First-principles data

Crystal & Symmetry & Case & Theory & Remark & Result & observed \\
\hline
CaPt4Si3 & P4/mmm & - & r2SCAN meta-GGA & - & E_f -0.9 eV per atom & - \\
triclinic La₂Ti₃Si₂O₁₃ & P1 & - & HSE06 hybrid DFT & - & calculated electronic band gap 4.0 eV & - \\
tetragonal Ca₄ScSbSe₄ & I4/m & - & vdW-DF3-opt2 & - & average volume per atom 25 A^3/atom & - \\
V3Ni2Si & Fd-3m & - & r2SCAN+rVV10 & - & E_f -0.4 eV per atom & - \\
elpasolite Rb₂NaAlF₆ & Fm3̄m & - & DD-r2SCANH with spin-orbit coupling & - & smallest vertical gap relative to the band gap E_g, both from DD-r2SCANH 0.00 eV & - \\
trigonal Bi₂Sb₄Te₆Se₃ & P3̄m1 & - & r2SCAN+D4 & - & volumetric mass density 6.66 g/cm3; decomposition energy (negative if stable) 12 meV per atom; DOS at E_F 0.02 per eV per atom & - \\
monoclinic HfSiP₂N₆ & C2/c & - & PBEsol, harmonic & - & PBEsol frequency of the lowest zone-center optical mode (imaginary given as negative) 107 cm⁻¹; GGA-PBEsol frequency of the top Gamma-point phonon excluding the LO shift 1102 cm⁻¹; PBEsol frequency of the softest cell-doubling mode (negative values denote imaginary modes) 102 cm⁻¹; largest imaginary phonon frequency from PBEsol (shown as negative, 0 if none) 0 cm⁻¹; ω_max (PBEsol phonons) 1175 cm⁻¹; mean vibrational frequency calculated with the PBEsol functional 561 cm⁻¹ & - \\
tetragonal MgTi₂O₄ & P4̄m2 & - & DFT (PBE) & - & magnetic moment 0.1 μB per atom & - \\
CsFe2O4 & I-4 & - & r2SCAN meta-GGA & - & E_f -1.6 eV per atom & - \\
tetragonal MgBeSe₂ & I4̄2d & - & DD-r2SCANH with spin-orbit coupling & - & smallest vertical gap relative to the band gap E_g, both from DD-r2SCANH 0.00 eV & - \\
tetragonal Cs₂BeMn₂Te₄ & P4₂/nnm & - & a study of an altermagnet's splitting in HSE06 (with r2SCAN+rVV10's k-mesh correction) & from a coarse k-mesh & HSE06 mean altermagnetic band splitting 0.079 eV & - \\
orthorhombic Li₄Mn₂AgAs₃ & Pmm2 & - & r2SCAN meta-GGA & - & largest site-resolved magnetic moment 4.05 μ_B; magnetization 0.00 T; energy of the lowest non-ferromagnetic order relative to the ferromagnetic state -401 meV per magnetic atom & - \\
rhombohedral LiVMoCl₆ & R3 & - & r2SCAN+U & - & calculated minimum direct energy gap 2.31 eV & - \\
hexagonal Re₂B & P6₃/mmc & - & r2SCAN meta-GGA & - & average volume per atom 12 A^3/atom & - \\
tetragonal CaAu₂Ge₂ & I4/mmm & - & DFT (PBE) & - & E_f -0.4 eV per atom & - \\
monoclinic LuCuS₂ & P2₁/c & - & r2SCAN meta-GGA & - & E_f -1.5 eV per atom & - \\
rhombohedral Ag₃SI & R3 & - & DFT (PBE) & - & magnetic moment 0.0 μB per atom & - \\
hexagonal CsVCl₃ & P6₃/mmc & transition: Néel & r2SCAN linear response, mean field & - & Néel temperature in the mean-field approximation (linear response) 472 K & - \\
cubic MgAu & Fd3̄m & - & DFT (PBE) & - & magnetic moment 0.0 μB per atom & - \\
cubic K₂AuI & Fm3̄m & - & HSE06 hybrid DFT & - & calculated minimum direct energy gap 2.95 eV & - \\
triclinic BaZnGe₂Se₆ & P1 & - & DFT (PBEsol) & - & volumetric mass density 5.28 g/cm3 & - \\
monoclinic Cs₂AgTaS₄ & C2 & - & HSEsol & - & average volume per atom 32 A^3/atom & Cs2AgTaS4 (Fddd): volume = 32.40 Å³/atom (diffraction) \\
monoclinic LaYI₃ & C2/m & - & r2SCAN+rVV10 & - & magnetic moment 0.0 μB per atom & - \\
NpNiSi2 & Cmcm & - & r2SCAN meta-GGA & - & average volume per atom 17 A^3/atom & - \\